Compound, Space group, System, lab value, Method, Bulk modulus B_0 [GPa]
zincblende mercuric telluride, -, -, bulk modulus 43 GPa (zincblende), DFT-LDA, 47
cubic elpasolite Cs2KMnF6, -, -, -, r²SCAN+D3, 41
A7 elemental antimony, -, -, bulk modulus 42 GPa (trigonal), GGA-PBE, 34
Cr2GaC, P63/mmc, -, "bulk modulus 188 GPa (powder, synchrotron XRD in a diamond anvil cell to 50 GPa)", LAK, 136
Be4B (tetraberyllium boride), P4/nmm, -, "bulk modulus 123 GPa (298 K, adiabatic)", optB86b-vdW, 138
spinel zinc chromite, -, -, bulk modulus 183.1 GPa (spinel), rVV10, 180
perovskite potassium trifluorozincate, Pm-3m, on the r2SCAN structure, bulk modulus 80 GPa (adiabatic), RPA, 81
wurtzite CdS, P63mc, -, bulk modulus 62.7 GPa (wurtzite), GGA-PBE, 53
LiGaO2 (lithium gallium oxide), Pna21, -, -, optB86b-vdW, 91
hexagonal vanadium diboride, -, -, bulk modulus 262 GPa (high-pressure X-ray diffraction), r²SCAN+rVV10, 300
fluorite europium difluoride, -, -, "bulk modulus 64.4 GPa (fluorite, 300 K, adiabatic, ultrasonic pulse)", r²SCAN+rVV10, 81
B4C (tetraboron carbide), Cm, -, "B4C (rhombohedral, R-3m): bulk modulus 254 GPa (298 K)", DFT-LDA, 254
CeCoIn5, P4/mmm, -, bulk modulus 72.8 GPa, RPBE, 58
hcp scandium, -, -, bulk modulus 56.6 GPa (hexagonal), r²SCAN+rVV10, 58
alpha-strontium orthophosphate, -, -, "bulk modulus 89.5 GPa (powder, room-temperature synchrotron XRD in multianvil press to 20 GPa)", GGA-PBEsol, 95
AlB2-type scandium diboride, -, -, "bulk modulus 196 GPa (powder, high-pressure X-ray diffraction)", B3LYP, 193
CaWO4, I41/a, -, bulk modulus 78 GPa, rVV10, 84
diamond-cubic Ge, Fd-3m, -, bulk modulus 76 GPa (isotropic aggregate from single-crystal data), BLYP, 47
L12 Cu3Au, -, -, bulk modulus 152 GPa, rVV10, 137
α-strontium, -, -, bulk modulus 12 GPa (fcc), MS2, 12
BeTe (beryllium telluride), F-43m, -, bulk modulus 66.8 GPa, revPBE+D3, 64
C54-titanium disilicide, -, -, "bulk modulus 148.9 GPa (single crystal, Hill average of Nakamura's measured elastic constants)", BLYP, 116
Ca4GdO(BO3)3 (gadolinium calcium oxoborate), Cm, -, -, GGA-PBEsol, 105
CeB6 (cerium hexaboride), Pm-3m, -, bulk modulus 168 GPa (CsCl-type), DFT-LDA, 188
Nb (niobium metal), Im-3m, -, bulk modulus 168 GPa (adiabatic), RPBE, 164
mullite-type Bi2Ga4O9, -, -, bulk modulus 102 GPa (synchrotron powder XRD in diamond anvil cell), HSE06 hybrid DFT, 100
FeOCl, Pmmn, -, "bulk modulus 45 GPa (FeOCl type, 6 K, XRD equation of state)", "r²SCAN+rVV10, Reuss's bound, as under hydrostatic pressure", 31
cubic cadmium(II) selenide, F-43m, -, "CdSe (wurtzite, P63mc): bulk modulus 53 GPa", r²SCAN+D3, 54
ZnWO4 (zinc tungsten oxide), P2/c, -, bulk modulus 145 GPa (wolframite), vdW-DF3-opt2, 152
zincblende indium(III) arsenide, -, on the r2SCAN+rVV10 structure, bulk modulus 58 GPa (300 K), RPA, 60
hcp holmium, P63/mmc, -, bulk modulus 39.7 GPa (measurement temperature between 1 and 300 K), OFR2, 45
cubic cadmium(II) fluoride, -, -, bulk modulus 105.4 GPa (adiabatic), r2SCAN meta-GGA, 113